Calculated properties

Q: What does HSEsol give for B8 magnesium telluride (10-10) (slab thickness = 14.7 Å)?
A: The calculated minimum direct band gap is 2.185 eV.
Experimentally, bulk MgTe (F-43m) has a band gap of 3.6 eV.

Q: What does vdW-DF-C09 give for a (001)-oriented film of rubidium bromide (RbBr) (about 10 Å thick, with cesium in place of the outermost rubidium)?
A: The calculated minimum direct band gap is 4.799 eV.

Q: What does HSE06@PBE give for a two-dimensional crystal of 2H-tin disulfide (layer count 2)?
A: The calculated minimum direct band gap is 2.529 eV.
As measured, bulk SnS2 (CdI2 type, P-3m1) has a smallest direct gap of 2.88 eV (single crystal, forbidden direct transitions, optical absorption).

Q: What does PBE+D3(BJ) give for a two-dimensional crystal of WMoSe4 (#59) (1-layer)?
A: The calculated minimum direct band gap is 1.528 eV.
When bulk WMoSe4 (alloy, P63/mmc) is measured, the smallest direct gap is 1.56 eV (optical absorption at room temperature).

Q: What does DFT-PBEsol give for rhombohedral lanthanum oxyfluoride (#166)?
A: The calculated minimum direct band gap is 4.260 eV.

Task: estimate the HSE06@PBE result for the (11-20) surface of MgCdTe2 (P3m1) (9.3 Å film).
Answer: calculated minimum direct band gap 2.673 eV

Q: What does HSE06@PBE give for the (11-20) facet of sodium bismuth sulfide (NaBiS2) (#166) (slab thickness = 8.0 Å)?
A: The calculated minimum direct band gap is 2.667 eV.
Experiment gives NaBiS2 (alloy, Fm-3m) a band gap of 1.4 eV (nanostructure, optical absorption).

Task: estimate the RPBE result for orthorhombic zinc chloride (100) (slab thickness = 12.8 Å).
Answer: calculated minimum direct band gap 3.315 eV

Q: What does PBE+D3(BJ) give for a two-dimensional crystal of MgZnCl4 (#12) (layer count 2)?
A: The calculated minimum direct band gap is 4.723 eV.

Q: What does DFT-r2SCAN give for InAl2BP4 (11-20) (#156) (slab thickness = 3.8 Å)?
A: The calculated minimum direct band gap is 1.581 eV.

Q: What does DFT-PBE give for the (11-20) surface of PbCdTe2 (R-3m) (4.4 Å film)?
A: The calculated minimum direct band gap is 1.403 eV.

Q: What does PBE+D3(BJ) give for Mg3SSeTe (100) (#44) (slab thickness = 8.5 Å)?
A: The calculated minimum direct band gap is 2.342 eV.

Q: What does PBEsol+D3(BJ) give for a (10-10)-oriented film of cadmium telluride (CdTe) (about 12 Å thick, with sulfur in place of the outermost tellurium)?
A: The calculated minimum direct band gap is 0.888 eV.

Q: What does HSE06@PBE give for the (001) surface of α-cristobalite SiO2 (P41212) (5.3 Å film)?
A: The calculated minimum direct band gap is 5.278 eV.
Measurements on bulk SiO2 (P42/mnm) find an optical gap of 8.75 eV (single crystal, 290 K, optical absorption threshold).

Task: estimate the DFT-PBE result for the (111) facet of cubic potassium hexabromoplatinate(IV) (slab thickness = 12.2 Å).
Answer: calculated minimum direct band gap 1.388 eV

Q: What does HSE06@PBE give for MgZn2SeTe2 (#44)?
A: The calculated minimum direct band gap is 2.078 eV.

Q: What does PBE0@PBE give for In2GaN3 (100) (#36) (slab thickness = 15.6 Å)?
A: The calculated minimum direct band gap is 1.832 eV.

Task: estimate the DFT-PBEsol result for the (110) facet of gallium niobate (GaNbO4) (#12) (slab thickness = 3.6 Å).
Answer: calculated minimum direct band gap 3.526 eV

Q: What does HSEsol give for Al2CS (11-20) (#160) (slab thickness = 6.9 Å)?
A: The calculated minimum direct band gap is 1.932 eV.

Q: What does r²SCAN+D3(BJ) give for a two-dimensional crystal of antimony tribromide (SbBr3) (#148) (layer count 2)?
A: The calculated minimum direct band gap is 3.136 eV.

Q: What does PBE0@PBE give for Ga2AlNP2 (100) (#44) (slab thickness = 5.5 Å)?
A: The calculated minimum direct band gap is 1.786 eV.

Q: What does HSE06@PBE give for Zn2PI (11-20) (#156) (slab thickness = 4.0 Å)?
A: The calculated minimum direct band gap is 4.003 eV.

Q: What does HSE06@PBE give for a sheet of alpha-GeSe (Pnma) (2 layers)?
A: The calculated minimum direct band gap is 1.500 eV.
When GeSe (Pnma) is measured, the smallest direct gap is 1.52 eV (nanostructure, 4 layers, diffuse reflectance).

Task: estimate the DFT (LDA) result for InGa2AlSb4 (11-20) (#156) (slab thickness = 6.6 Å).
Answer: calculated minimum direct band gap 0.471 eV

Task: estimate the DFT-PBEsol result for the (111) facet of cesium tellurium iodide (Cs2TeI6) (#225) (slab thickness = 6.7 Å).
Answer: calculated minimum direct band gap 1.629 eV

Q: What does PBE+D3(BJ) give for a sheet of BiSbTe3 (C2/m) (2 layers)?
A: The calculated minimum direct band gap is 0.478 eV.

Q: What does PBE0@PBE give for GaAlB2N4 (010) (#8) (slab thickness = 4.2 Å)?
A: The calculated minimum direct band gap is 3.519 eV.

Task: estimate the DFT-PBEsol result for BPC2 (110) (#17) (slab thickness = 11.4 Å).
Answer: calculated minimum direct band gap 0.396 eV

Task: estimate the HSE06@PBE result for Pb6SeTe5 (#164).
Answer: calculated minimum direct band gap 1.002 eV

Q: What does DFT-r2SCAN give for antifluorite lithium selenide?
A: The calculated minimum direct band gap is 4.209 eV.

Task: estimate the HSE06@PBE result for wurtzite aluminum nitride (10-10) (slab thickness = 13.5 Å).
Answer: calculated minimum direct band gap 4.121 eV
Experimentally, bulk AlN (2H, P63mc) has a band gap of 6.2 eV (direct).

Task: estimate the DFT-PBE result for AgCuSnSe3 (010) (#8) (slab thickness = 6.2 Å).
Answer: calculated minimum direct band gap 0.206 eV